DFT results

N12 run on Hg5ZnS3Se3 (P3m1) finished: V/N = 26 Å^3/atom
LDA run on Ge₅C₇ (Cm, monoclinic), -2.4% biaxial strain in the (001) plane finished: V/N = 10 Å^3/atom
PBEsol run on ZrSi₅N₈ (F-43m, cubic) finished: V/N = 9 Å^3/atom
r²SCAN run on MnPt2Ni3 (Pmmm), at 4 GPa finished: V/N = 13 Å^3/atom
r²SCAN run on Cu2BiInSe4 (I-42m) finished: V/N = 26 Å^3/atom
r²SCAN run on In₄Al₃As₄P₃ (R3m, rhombohedral), at 3 GPa finished: V/N = 24 Å^3/atom
optB88-vdW run on TaPt6Ge (P4/mmm) finished: V/N = 16 Å^3/atom
mBEEF run on TaIrCo4 (F-43m) (remark: doubtful) finished: V/N = 12 Å^3/atom
PBEsol run on full-Heusler MnCo₂Ge finished: V/N = 11 Å^3/atom
AM05 run on GeTiO₃ (P4mm, tetragonal), at 12 GPa finished: V/N = 11 Å^3/atom
HSE06 run on HfNi7 (P-6m2) (remark: doubtful: the cell isn't fully relaxed) finished: V/N = 12 Å^3/atom
r²SCAN run on tantalum tungsten molybdenum nitride (TaW₄MoN₆) (P-6m2, hexagonal) finished: V/N = 10 Å^3/atom
PBEsol run on hafnium aluminum gallium phosphide (Hf₆AlGaP) (P-6, hexagonal) finished: V/N = 19 Å^3/atom
EAM (force field) run on Fe₃Co₃Ni intermetallic (I4mm, tetragonal) finished: V/N = 11 Å^3/atom
r²SCAN run on Ni3C (P6322), +0.75% biaxial strain in the (10-10) plane finished: V/N = 10 Å^3/atom
SevenNet-0 (machine-learned potential) run on TiPtNi2Al4 (R3m) finished: V/N = 14 Å^3/atom
r²SCAN+D3(BJ) run on AsSeF (P2₁, monoclinic) finished: V/N = 21 Å^3/atom
PET-OMat-S (machine-learned potential) run on MnCoZn₂ intermetallic (I4/mmm, tetragonal), at 3 GPa finished: V/N = 13 Å^3/atom
r²SCAN+D3(BJ) run on C₄H₄TlI₃N₂ (P-1, triclinic) finished: V/N = 21 Å^3/atom
PBEsol run on chromium mercury telluride (CrHgTe₄) (P2/m, monoclinic) finished: V/N = 27 Å^3/atom
MACE-MPA-0 (machine-learned potential) run on L10 NiFe (P4/mmm), -1.5% uniaxial strain along [100] (remark: not the ground state) finished: V/N = 11 Å^3/atom [experiment: unstrained NiFe (P4/mmm): volume 11.49 Å³/atom (diffraction)]
PET-OMat-S (machine-learned potential) run on Co₃PtNi₂ intermetallic (I4₁/amd, tetragonal) finished: V/N = 12 Å^3/atom
vdW-DF-cx run on BaCdZn₂ intermetallic (R3m, rhombohedral) finished: V/N = 26 Å^3/atom
r²SCAN+rVV10+SOC run on ScNb3C2P2 (P3m1) finished: V/N = 14 Å^3/atom